DFT results

* soda niter (sodium nitrate), (0001) in-plane biaxial strain of +0.75%: DFT (PBEsol) mean atomic volume 12 A^3/atom; vs observed: unstrained NaNO3 (R-3c): volume = 12.48 Å³/atom (293 K, diffraction)
* In4Te2SeS (P3m1), P3m1 order with 12% unlike pairs: PET-MAD-S 1.6+D3(BJ) (machine-learned potential) mean atomic volume 32 A^3/atom
* RhCo$_4$Ag (No. 174), (10$\bar{1}$0) in-plane biaxial strain of +3%: MACE-MPA-0 (machine-learned potential) mean atomic volume 13 A^3/atom
* ordered Hf$_{0.75}$Zr$_{0.25}$Se$_2$ (No. 12): PBE+D3(BJ) mean atomic volume 24 A^3/atom
* InGa$_3$TeSe$_3$ (No. 156), under 6 GPa pressure: PBE+D3(BJ) mean atomic volume 24 A^3/atom
* zinc blende cadmium sulfide (No. 216), uniaxially strained by +3% along [001]: Stillinger-Weber (force field) mean atomic volume 25 A^3/atom; vs observed: unstrained CdS (F-43m): volume = 24.81 Å³/atom (diffraction)
* ordered Al$_{0.75}$In$_{0.25}$N (No. 8), uniaxially strained by +1.5% along [010]: DFT (r2SCAN) mean atomic volume 12 A^3/atom
* Ag$_2$GaVTe$_4$ (No. 82), uniaxially strained by +3% along [001]: SevenNet-0 (machine-learned potential) mean atomic volume 31 A^3/atom
* SnSSe (No. 164): DFT (LDA) mean atomic volume 23 A^3/atom
* LiAgSn$_2$ (No. 164): MACE-MPA-0 (machine-learned potential) mean atomic volume 24 A^3/atom
* Al5AsSb4 (R3m): PET-OMAD-S (machine-learned potential) mean atomic volume 28 A^3/atom
* NbSiC$_2$ (No. 160): DFT (PBE) mean atomic volume 12 A^3/atom
* rhombohedral BaTiO3 (R3m): rigid-ion Morse (force field) (remark: doubtful) mean atomic volume 13 A^3/atom; vs observed: volume = 12.83 Å³/atom (diffraction)
* Zr$_2$CuSe$_4$ (No. 227), (110) in-plane biaxial strain of +0.5%: PET-OMAD-S (machine-learned potential) mean atomic volume 22 A^3/atom
* ordered InP$_{0.875}$Sb$_{0.125}$ (No. 8): DFT (PBE) mean atomic volume 28 A^3/atom
* ordered Sn$_{0.5}$Si$_{0.125}$Ge$_{0.375}$ (No. 8): DFT (PBEsol) mean atomic volume 28 A^3/atom
* Ga$_2$Al$_3$BN$_6$ (No. 8): PET-MAD-S 1.6 (machine-learned potential) mean atomic volume 10 A^3/atom
* RuCuAg (No. 107), (110) in-plane biaxial strain of +0.5%: PET-OMat-S (machine-learned potential) mean atomic volume 15 A^3/atom
* ZnCd$_5$Se$_5$Te (No. 8): PET-MAD-S 1.6 (machine-learned potential) mean atomic volume 29 A^3/atom
* ZrAl (No. 123), uniaxially strained by -0.8% along [001]: EAM (force field) mean atomic volume 21 A^3/atom
* SnTiReTe6 (Cm): DFT (PBE) mean atomic volume 31 A^3/atom
* ordered Ge$_{2.5}$Si$_{0.5}$C (No. 160): GFN1-xTB (tight binding) mean atomic volume 18 A^3/atom
* 2H-InCuO$_2$ (No. 194), under 3 GPa pressure: PET-OMat-S (machine-learned potential) mean atomic volume 14 A^3/atom; vs observed: InCuO2 (R-3m) at ambient pressure: volume = 13.60 Å³/atom (diffraction)
* Nd$_2$Mn$_4$Ni$_{13}$ (No. 160): DFT (PBE) mean atomic volume 13 A^3/atom